{"compound": "BaSr2O3", "space_group": "Immm", "method": "GGA-PBEsol", "elastic Debye temperature [K]": 377.1}
{"compound": "AuKRbSb", "space_group": "No. 40", "system": "neutral K antisite on the Au site, pure-element reservoirs, 32-atom supercell", "method": "PET-OMat-S (machine-learned potential)", "defect formation energy [eV]": 1.2}
{"compound": "ZrPtSi2", "space_group": "Cmcm", "system": "(001) surface, 7.8 Å film", "method": "r2SCAN meta-GGA", "mean distance to the nearest neighbour [Å]": 2.468, "distance between the film's outermost nuclei [Å]": 6.080, "shortest distance between two atoms [Å]": 2.328}
{"compound": "ZnBeTe2", "space_group": "No. 156", "system": "Ga substituting for Zn, site fraction 1/9", "method": "r2SCAN meta-GGA", "lattice constant a [Å]": 4.157, "lattice constant c [Å]": 6.905, "mean distance from the doped site to its 4 nearest neighbours [Å]": 2.720, "change in volume per atom [%]": 0.907}
{"compound": "CaY2Pd", "space_group": "P4/mmm", "method": "r2SCAN meta-GGA", "energy of formation [eV per atom]": -0.4}
{"compound": "Zn2SiO4", "space_group": "I-42m", "system": "(100) surface, 9.4 Å film", "method": "r2SCAN meta-GGA", "ionization potential [eV]": 8.0}
{"compound": "RhLaBN(001)", "space_group": "No. 129", "system": "film 7.5 angstroms in thickness", "method": "PET-OMAD-S (machine-learned potential)", "surface energy [J/m²]": 0.6}
{"compound": "TiSi2C3(11-20)", "space_group": "No. 156", "system": "film 9.4 angstroms in thickness", "method": "r2SCAN meta-GGA", "ionization potential [eV]": 4.8}
{"compound": "BiSrBaF2", "space_group": "No. 107", "method": "HSE06 hybrid DFT", "density of states within about 0.2 eV of the Fermi level [states/eV per atom]": 0.134}
{"compound": "SnNiPdZr(110)", "space_group": "No. 216", "system": "film 6.8 angstroms in thickness", "method": "vdW-DF3-opt2", "remark": "doubtful: it includes the strain energy of another functional's geometry", "surface energy [J/m²]": 1.6}
{"compound": "WMo3Se6Te2", "space_group": "Imm2", "system": "neutral W-on-Te antisite, 24-atom cell, from the pure elements", "method": "optB88-vdW", "remark": "doubtful: it includes the strain energy of another functional's geometry", "defect formation energy [eV]": 4.4}
{"compound": "VSi2O6(001)", "space_group": "No. 15", "system": "film 7.5 angstroms in thickness", "method": "r2SCAN meta-GGA", "density of states within about 0.2 eV of the Fermi level [states/eV per atom]": 0.161, "spin polarisation near the Fermi level [%]": 100, "largest spin moment on one atom [μB]": 1.619}
{"compound": "Pt4NiCo3Fe4", "space_group": "No. 44", "method": "PBEsol+DMFT", "largest lasting moment of a d shell in the paramagnet [μB]": 2.691, "largest instantaneous moment of a d shell [μB]": 2.872}
{"compound": "PbLaCsF6", "space_group": "No. 143", "method": "HSE06 hybrid DFT", "theoretical widest gap near the Fermi level [eV]": 6.629, "theoretical gap between filled and empty levels [eV]": 6.629}
{"compound": "Ni2CoTi2Si4", "space_group": "No. 164", "system": "neutral missing Ni atom, 36-site supercell", "method": "HSE06 hybrid DFT", "density of states within about 0.4 eV of the Fermi level [states/eV per atom]": 0.385}
{"compound": "WO3", "space_group": "Pm-3m", "system": "Mn substituting for W, 1 in 8", "method": "r2SCAN meta-GGA", "net spin moment of the cell [μB]": 4.993, "largest spin moment on one atom [μB]": 2.570}
{"compound": "Bi2SrO4", "space_group": "No. 12", "method": "HSE06+D3(BJ)", "theoretical widest gap near the Fermi level [eV]": 3.977, "theoretical gap between filled and empty levels [eV]": 3.977}
{"compound": "Mn5VNb4(110)", "space_group": "No. 123", "system": "film 8.5 angstroms in thickness", "method": "MACE-MPA-0 (machine-learned potential)", "surface energy [J/m²]": 2.0}
{"compound": "Ni2Co3Fe2", "space_group": "No. 160", "method": "EAM (force field)", "shear modulus (Hill average) [GPa]": 55.48, "Young's modulus (Hill average) [GPa]": 149.0, "elastic constant C11 [GPa]": 274.9, "elastic constant C12 [GPa]": 117.0, "elastic constant C13 [GPa]": 85.53, "elastic constant C33 [GPa]": 297.9}
{"compound": "Ti3Sc", "space_group": "No. 59", "system": "neutral Sc antisite on the Ti site (site 1 of 2), 32-atom cell, Ti-rich growth conditions", "method": "r²SCAN+D3(BJ)-ATM", "defect formation energy [eV]": 0.0}
{"compound": "Co2TiSc(110)", "space_group": "No. 123", "system": "film 6.3 angstroms in thickness", "method": "DFT-LDA", "work function [eV]": 4.2}
{"compound": "Sc2Se3", "space_group": "Fddd", "method": "HSE06 hybrid DFT", "volume [Å³ per atom]": 24}
{"compound": "MoP", "space_group": "No. 62", "measured": "MoP (hexagonal WC-type, P-6m2): Debye temperature 573 K (single crystal, calorimetric, specific heat)", "method": "GGA-PBEsol", "elastic Debye temperature [K]": 561.8}
{"compound": "PdCo7", "space_group": "No. 187", "method": "r²SCAN+rVV10", "density of states within about 0.4 eV of the Fermi level [states/eV per atom]": 0.775, "spin polarisation near the Fermi level [%]": -68.13, "largest spin moment on one atom [μB]": 1.967}